Computed values

- InN (indium nitride) (space group F-43m, #216), [111] axis strained uniaxially by -2%: PET-OMat-S (machine-learned potential) volume per atom 15.9 Å3/atom; vs expt.: unstrained InN (P63mc): volume 15.39 Å³/atom (diffraction)
- L21 VFe2Al, (110) in-plane biaxial strain of +2%: DFT-LDA volume per atom 11.2 Å3/atom
- PtSn4 (space group Ccce, #68): MACE-MPA-0 (machine-learned potential) volume per atom 24.5 Å3/atom; vs expt.: volume 23.39 Å³/atom (diffraction)
- WTi4C5 (space group R-3m, #166), (10-10) in-plane biaxial strain of +2%: PET-OMAD-S (machine-learned potential) volume per atom 10.2 Å3/atom
- Al2Se3 (aluminum selenide) (space group P61, #169): PET-OMAD-S (machine-learned potential) volume per atom 24.2 Å3/atom; vs expt.: Al2Se3 (Cc): volume 24.63 Å³/atom (diffraction)
- Cd2InGaO5 (space group P63/mmc, #194), (10-10) in-plane biaxial strain of +1.6%: DFT (PBE) volume per atom 14.3 Å3/atom
- In2CTe (space group R3m, #160), (0001) in-plane biaxial strain of +1%: MACE-MPA-0 (machine-learned potential) volume per atom 25.5 Å3/atom
- NbW3S7Se (space group Cm, #8): GFN1-xTB (tight binding) volume per atom 17.0 Å3/atom
- Ca2ZrTiO6 (space group P4/mmm), at 6 GPa: rigid-ion Morse (force field) volume per atom 12.5 Å3/atom
- LaNbS4 (space group I-4m2, #119): DFT (PBEsol) volume per atom 27.4 Å3/atom
- La4Se3S2O2 (space group Amm2, #38): DFT (PBE) volume per atom 25.9 Å3/atom
- cubic zirconium dioxide (space group Fm-3m, #225), under 12 GPa pressure: PET-OMAD-S (machine-learned potential) volume per atom 10.3 Å3/atom; vs expt.: ZrO2 (Fm-3m) at ambient pressure: volume 10.99 Å³/atom (diffraction)
- YScTa2O8 (space group P2), -0.8% biaxial strain in the (001) plane: SevenNet-l3i5 (machine-learned potential) volume per atom 12.5 Å3/atom
- Mo4MnFeB4 (space group P4/m, #83), (001) in-plane biaxial strain of +1%: DFT (PBEsol) volume per atom 10.4 Å3/atom
- Hf2CN (space group P4/mmm, #123): DFT (PBEsol) volume per atom 11.8 Å3/atom
- PtCoNi2Ge2Si2 (space group Pm, #6): PET-OMat-S (machine-learned potential) volume per atom 13.6 Å3/atom